When YInF6 [P4/mmm, no. 123] (biaxially strained by -1.5% in the (110) plane) is calculated with r²SCAN, the strain perpendicular to the (110) plane is 1.403 %.
When rock-salt RbI [Fm-3m] (at 1 GPa) is calculated with GGA-PBEsol, the V/N is 45 Å³ per atom. In the lab, RbI (Fm-3m) at ambient pressure shows a volume of 49.21 Å³/atom (diffraction).
When In3GaSe3S [P3m1, no. 156] (at 4 GPa) is calculated with r2SCAN+D3(BJ) (remark: without LO-TO splitting), the highest phonon wavenumber at q = 0 (without LO–TO splitting) is 300 cm^-1.
We ran WC on TiGeSi2O8 [Imm2, no. 44] (remark: doubtful: it includes the strain energy of another functional's geometry) and found that its formation energy per atom is -2.5 eV per atom.